Simulation summary

When RuCoSnAl (No. 99) (lattice fixed to that of RuCoGaAl) is calculated with optB88-vdW, the magnetic moment is 0.00 μB per atom.

We ran SevenNet-l3i5 (machine-learned potential) on Zr3Mo3GaSn (No. 146) (under an applied pressure of 3 GPa) and found that its volume is 18.1 Å³ per atom.

We ran PBE+D3(BJ) on Al2B3N5 (No. 5) (biaxially strained by -1.5% in the (001) plane) and found that its calculated smallest direct gap is 3.797 eV.

We ran HSE06@PBE on dipotassium peroxide (KO) (No. 189) and found that its calculated band gap is 4.01 eV.

When InGaAlP3 (No. 44) is calculated with PBE, the hole mass (harmonic mean over directions) is 0.238 m_e.

We ran LDA on Al2O2Se (I4/mmm) and found that its volume is 12.0 Å³ per atom.

When cesium silicofluoride (Cs2SiF6) (No. 225) (under an applied pressure of 5 GPa) is calculated with PBEsol, the lowest optical phonon at the zone centre (negative if imaginary) is 88.18 cm⁻¹.

We ran HSE03 on HfSn3S3Se5 (P3m1) and found that its calculated smallest direct gap is 1.400 eV.

We ran r2SCAN on CuCr2S2Te2 (No. 8) and found that its density of states within about 0.4 eV of the Fermi level is 0.267 states/eV per atom, its spin polarisation near the Fermi level is 35.46 % and its largest spin moment on one atom is 3.059 μB.

We ran MACE-MPA-0 (machine-learned potential) on Pb2AlNbO6 (No. 123) and found that its shear modulus (Hill average) is 91.24 GPa, its Young's modulus (Hill average) is 231.4 GPa, its elastic constant C11 is 293.7 GPa, its elastic constant C12 is 104.6 GPa, its elastic constant C13 is 113.7 GPa and its elastic constant C33 is 247.8 GPa.

When LiIrAl2 (Fm-3m) is measured, the volume is 13.54 Å³/atom (diffraction). We ran PBE on LiIrAl2 (Fm-3m) and found that its volume is 13.8 Å³ per atom.

When InGa5As3Bi3 (No. 156) is calculated with PET-OMat-S+D3(BJ) (machine-learned potential) (remark: without LO-TO splitting), the highest zone-center phonon is 241 cm⁻¹.